We ran HSE06 hybrid DFT on MgGaSbSe (Pmm2) and found that its theoretical E_g (direct) is 1.13 eV.

When Fe8NiRh3 (P4/mmm) is calculated with r2SCAN meta-GGA, the V/N is 12.6 A^3/atom.

When HgCd3In2As2S4 (P1) is calculated with HSEsol, the heat of formation is -0.52 eV/atom.

When TlScSe2 (R-3m) is calculated with HSE06 with spin-orbit coupling where it matters, at 300 K, the density of states effective mass of holes calculated with the HSE06 hybrid functional is 0.28 m₀ and the HSE06 electron DOS mass is 1.86 m₀.

We ran r2SCAN+rVV10 on NbTe3 (Cmcm) and found that its heat of formation is -0.43 eV/atom.

When LaZn2Ga2 (I4/mmm) is calculated with r2SCAN meta-GGA, the bulk modulus K is 80 GPa.

As measured, SrGa2O4 (P21/c) has a volume of 14.42 Å³/atom (diffraction). When SrGa2O4 (Pmmn) is calculated with r2SCAN meta-GGA, the V/N is 12.7 A^3/atom.

We ran r2SCAN meta-GGA on NiZnGa2 (P42/mnm) and found that its energy width of the hyperbolic regime is 0.00 eV, its CIELAB chroma C*_ab is 5, its L* is 83, its a* is 1, its b* value is 5 and its smallest principal plasma frequency ħω_p is 3.30 eV.

We ran r2SCAN meta-GGA on the (11-23) surface of ZrSnO3 (R3m) and found that its γ_surf is 0.98 J m⁻².

When FeMoO3 (R-3) is calculated with r2SCAN+U, the V/N is 11.1 A^3/atom.

We ran Boltzmann equation in r2SCAN+U on WBO4 (I41/amd) (temperature: 300, grain: 20) and found that its mean relative phonon linewidth at room temperature (BTE, r2SCAN+U) is 0.60 % and its off-diagonal share of the phonon thermal conductivity at room temperature in an r2SCAN+U BTE calculation is 1.00 %.

When RbKSi6As6 (Pmc21) is calculated with r2SCAN+rVV10, the V/N is 25.5 A^3/atom.

We ran r2SCAN meta-GGA on CaPt3O6 (C2/m) and found that its BTE-calculated LTC along the a axis at room temperature using r2SCAN is 22.57 W/(m·K), its b-axis κ_l at room temperature obtained by solving the BTE with the r²SCAN functional is 26.75 W/(m·K), its lattice thermal conductivity κ_L in the c direction at room temperature from the phonon BTE with the r2SCAN functional is 9.88 W/(m·K), its phonon mean free path at 50% cumulative lattice thermal conductivity at room temperature (BTE, r2SCAN) is 71.5 nm, its isotopically pure average lattice thermal conductivity at room temperature (r2SCAN, BTE) is 18.67 W/(m·K) and its Γ_4ph/Γ_total of heat-carrying phonons at room temperature (r2SCAN, BTE) is 5.7 %.

We ran r2SCAN meta-GGA on Bi4Sc2In6Ga4O21 (Cm) and found that its heat of formation is -1.92 eV/atom.

When Zn3W3O8 (Cm) is calculated with r2SCAN+U, the shear modulus of elasticity is 71 GPa and the modulus of elasticity is 190 GPa.

Experiment gives CaCO3 (R-3c) a density of 2.7 g/cm³ (298 K) and a cohesive energy of 2849.3 kJ/mol (298.15 K, enthalpy of atomisation at 298 K). We ran r2SCAN meta-GGA on calcium carbonate (C2) and found that its density is 2.67 g/cm³, its formation energy with respect to competing phases is 5 meV per atom and its atomization energy per atom is 6.07 eV/atom.

When SrAg2Si2 (I4/mmm) is calculated with the RPA on the rivals' mixture (on r2SCAN's orbitals), the RPA energy relative to competing phases is 41 meV per atom.

We ran Boltzmann transport in two models of scattering (r2SCAN's bands fitted to HSE06's, with spin-orbit coupling) on SrMo5O8 (P21/c) (temperature: 900, bands: hse06, doping: 19) and found that its two-signed thermoelectric power at T = 900 K is 0.0 μV/K.

We ran r2SCAN meta-GGA on WSb2O6 (Fmm2) and found that its bulk modulus K is 55 GPa.

We ran r2SCAN meta-GGA on PtSnO4 (P-421m) and found that its density is 9.10 g/cm³, its formation energy with respect to competing phases is 21 meV per atom and its atomization energy per atom is 4.61 eV/atom.

When pyrite-type MgTe2 (Pa-3) (temperature: 300) is calculated with r2SCAN+rVV10, the lattice thermal conductivity κ_L in the c direction at room temperature from the phonon BTE with the r2SCAN functional is 4.38 W/(m·K).

We ran r2SCAN, without spin-orbit coupling, over all directions on ordered Mg0.25Zn0.75Se (I-42m) and found that its electron effective mass is 0.16 m₀.

Experimentally, Li4TeO5 (P-1) has a volume of 9.12 Å³/atom (diffraction). We ran r2SCAN meta-GGA on Li4TeO5 (I4/m) and found that its V/N is 9.2 A^3/atom.

When La3BiO3 (C2/c) is calculated with r2SCAN meta-GGA, the V/N is 24.8 A^3/atom.

We ran HSE06 hybrid DFT on PtSnS (Pca21) and found that its theoretical E_g (direct) is 1.23 eV.

When ZrSnO4 (Pmn21) is calculated with r2SCAN meta-GGA, the theoretical bandgap is 2.77 eV.

We ran r2SCAN meta-GGA on MnP-type PdSn and found that its electron-phonon resistivity at 300 K is 11.9 micro-ohm cm.

When ordered Ge0.5Si0.5O2 (C2221) is calculated with r2SCAN meta-GGA, the bulk modulus K is 19 GPa.

We ran r2SCAN+rVV10 on K4Hf2(O2)F10 (Pnnm) and found that its heat of formation is -3.43 eV/atom.

We ran r2SCAN+U on FeRh2O4 (I41/amd) and found that its heat of formation is -1.15 eV/atom.

As measured, ZnCl2 (P42/nmc) has a density of 3.09 g/cm³ (β, calculated from lattice parameters). We ran HSE06+D3 on zinc dichloride (P42/nmc) and found that its theoretical E_g (direct) is 5.38 eV, its density is 3.18 g/cm³ and its formation energy with respect to competing phases is -793 meV per atom.

When MoO3·H2O (P1) is calculated with HSE06 hybrid DFT, the theoretical bandgap is 3.46 eV.